Calculated properties

Crystal & Space group & Case & Theory & Mean atomic volume [Å3/atom] & expt. \\
\hline
AlBP$_{2}$ & P$\bar{6}$m2 & - & LDA & 16 & - \\
AlN & Fm-3m & -1.5% biaxial strain in the (110) plane & MEAM (force field) & 8 & unstrained AlN (P63mc): volume 10.43 Å³/atom (diffraction) \\
ReVS2Se2 & P3m1 & - & PBE+D3(BJ) & 17 & - \\
LuZn$_{3}$PAs$_{2}$ & P$\bar{6}$m2 & ε_[0001] = -0.5%, uniaxial & PET-OMAD-S (machine-learned potential) & 24 & - \\
InAlAsSb & R3m & - & PBE & 30 & - \\
NiAs-type CrAs & - & - & MACE-MPA-0 (machine-learned potential) & 16 & CrAs (Pnma): volume 15.57 Å³/atom (diffraction) \\
ferroelectric LiNbO3 & R3c & - & PET-OMAD-S (machine-learned potential) & 11 & volume 10.62 Å³/atom (293 K, diffraction) \\
Si$_{2}$GeO$_{6}$ & C222 & +2% isotropic strain within the (001) plane & PBE & 15 & - \\
Bi$_{3}$Sb$_{5}$ & R3m & - & PBEsol & 32 & - \\
Cu$_{3}$PbO$_{4}$ & Cm & - & rev-vdW-DF2 & 13 & - \\
YAgTe$_{2}$ & P$\bar{4}$2$_{1}$m & - & r2SCAN & 30 & - \\
Mn$_{2}$CoNi & Pmmm & -1.2% isotropic strain within the (010) plane & PBE & 11 & - \\